crystal	symmetry	system	theory	remark	calculated band gap [eV]	measured
Zn₆S₅Se	P-4m2, #115	-	PBE0@PBE	-	3.85	-
Fe3Au5	P2/m	-	LDA	-	0.00	-
Pb₂SnTiO₆	I4/m, #87	-	PBEsol	-	2.07	-
In	Im-3m	(111) surface, 7.7 Å film	PBEsol	-	0.00	bulk In (I4/mmm): band gap 0 eV (a metal, no gap)
In3GaN4	R3m	(11-20) surface, 6.9 Å film	HSE06	-	1.57	-
CdHgS₂	Pmn2₁, #31	(100)-oriented surface, thickness t = 6.3 Å	HSE06@PBE	-	2.54	-
rock salt ZrN	-	(001)-oriented surface, thickness t = 11.5 Å	optB88-vdW	-	0.00	bulk ZrN (Fm-3m): band gap 0 eV (a metal, no gap)
WMoS₄	Pmma, #51	-	LDA (VWN)	-	0.69	WMoS4 (alloy, P63/mmc): band gap 1.4 eV (photoluminescence at ambient conditions)
ZrSnS₂Se₂	Pm, #6	isolated sheet, 1 monolayer	HSE06	-	0.00	-
Bi₂Nb₂Te₃Se₅	Pm, #6	-	HSE06	doubtful: the step to a band edge, which was taken from another method's bands, may not hold here	0.00	-
Cs₂TlInF₆	Fm-3m, #225	-	PBE	-	3.81	-
SrBi₂O₄	-	isolated sheet	HSEsol	-	3.88	-
Hg2Al3InSe8	C2	-	HSE06@PBE	-	2.14	-
MoSeS	P-3m1	-	HSE06@PBE	-	1.04	MoSeS (P3m1): band gap 1.96 eV (film, 1 layer, 13 K, scanning tunnelling spectroscopy)
CuPt-ordered GaAlAs₂	-	(11-20)-oriented surface, thickness t = 4.0 Å	HSE06@PBE	-	2.47	-
InAs	-	(110) film, about 11 Å thick, with Sb for the outermost As	PBE	-	0.44	-